With DFT (LDA), we obtain for MnSe (space group I-4m2) a volume of 21.5 Å³/atom. Experimentally, MnSe (P63mc) has a volume of 24.70 Å³/atom (diffraction).